DFT results

Calculations on rhombohedral Cu-Au-Sn compound CuAu4Sn (No. 146) with r2SCAN yield a vF (rms) of 9.28 10⁵ m/s, a plasma frequency along the a axis of 6.23 eV, a plasma frequency for light polarized along b of 6.23 eV and an unscreened plasma frequency along c of 5.66 eV.
Calculations on orthorhombic SiTe2 (No. 72) with r2SCAN yield a net magnetic moment μ of 0.0 μB/atom.
With r2SCAN+rVV10, we obtain for trigonal InZrS3 (indium zirconium sulfide) (No. 162) a computed energy band gap of 0.0 eV.
Calculations on orthorhombic YPtH (yttrium platinum hydride) (No. 63) with r2SCAN yield a net magnetic moment μ of 0.0 μB/atom.
With r2SCAN, we obtain for rhombohedral CrRh3O6 (chromium rhodium oxide) (No. 148) (remark: without scattering by spins) a lattice thermal conductivity along the a axis at room temperature from the Boltzmann transport equation with r2SCAN of 46.75 W/mK, a lattice thermal conductivity along the b axis at room temperature (BTE, r2SCAN) of 46.75 W/mK, a c-axis phonon thermal conductivity κph at room temperature (Boltzmann transport equation, r²SCAN meta-GGA) of 44.79 W/mK, an isotopically pure average lattice thermal conductivity at room temperature (r2SCAN, BTE) of 46.19 W/mK and a largest eigenvalue of κ_lat (r2SCAN, phonon BTE, T = 300 K) of 46.75 W/mK.
With r2SCAN+DMFT at 600 K with a fixed double counting, paramagnetic, with an assumed rate for phonons, we obtain for orthorhombic Cr-Pd compound CrPd2 (No. 71) (double counting: fixed, bands: r2scan, kelvin: 600) a ρ(T = 600 K) calculated within DMFT of 58 μΩ·cm and a DMFT Seebeck coefficient at 600 K of -34 μV/K.
Calculations on monoclinic MoRe3O8 (molybdenum rhenium oxide) (No. 3) with PBEsol yield a volume per atom of 10 A^3/atom.
With r2SCAN's bands fitted to HSE06's (with spin-orbit coupling), we obtain for tetragonal Tl2GaAlTe4 (thallium gallium aluminum telluride) (No. 121) (temperature: 600, bands: hse06, carriers: electrons, doping: 19) a HSE06 band gap of the underlying bands, including spin–orbit coupling of 0.76 eV.
Calculations on tetragonal CsIr2As2 (cesium iridium arsenide) (No. 139) with r2SCAN yield a B0 of 60 GPa.
Calculations on cubic Mg-Pt-Cu compound Mg2PtCu (No. 225) with r2SCAN+rVV10 yield a G-modulus of 38 GPa and a tensile modulus of 101 GPa.
Calculations on 2H-CuScO2 (No. 194) (temperature: 300) with Boltzmann equation in r2SCAN yield a mean phonon Γ/ω at room temperature (r2SCAN BTE) of 1.41 % and a Wigner coherence term as a fraction of the total lattice thermal conductivity at room temperature (r2SCAN, Boltzmann transport) of 0.90 %.
With Boltzmann equation in r2SCAN, with Co's mass set to 27, we obtain for CuCoO2 delafossite (temperature: 300, mass of: Co, mass: 27.0) a wave-like tunneling fraction of the lattice thermal conductivity at room temperature from the Boltzmann transport equation in r2SCAN with the mass of one element altered of 0.11 %, a Γ_4ph/Γ_total of heat-carrying phonons at room temperature (r2SCAN, BTE, mass of one element changed) of 12.2 %, a mean free path Λ50 at which the normalized cumulative κ_lat reaches 0.5 (r²SCAN BTE, one element's mass modified, T = 300 K) of 112.2 nm, an a-axis lattice thermal conductivity κ_lat at room temperature with mass substitution on one element (r2SCAN, phonon BTE) of 112.73 W/mK, a phonon thermal conductivity along the b axis at room temperature from r²SCAN Boltzmann transport calculations with the mass of one atomic species modified of 112.73 W/mK and a r²SCAN Boltzmann transport lattice thermal conductivity κ_lat along c at room temperature with an artificial mass for one element of 92.02 W/mK.
Calculations on tetragonal Mg4In3H2 (magnesium indium hydride) (No. 139) with PBEsol yield a heat of formation of -0.1 eV/atom.
Calculations on tetragonal WSbOF9 (No. 85) with r2SCAN+rVV10 yield a computed energy band gap of 4.6 eV.
With r2SCAN+rVV10, we obtain for Ba4AgHgSnSb (R3m) an energy above the lowest-energy combination of other phases of 26 meV atom⁻¹.
With r2SCAN, we obtain for tetragonal KYF4 (potassium yttrium fluoride) (No. 123) a volume per atom of 15 A^3/atom. When KYF4 (P32) is measured, the volume is 15.83 Å³/atom (293 K, diffraction).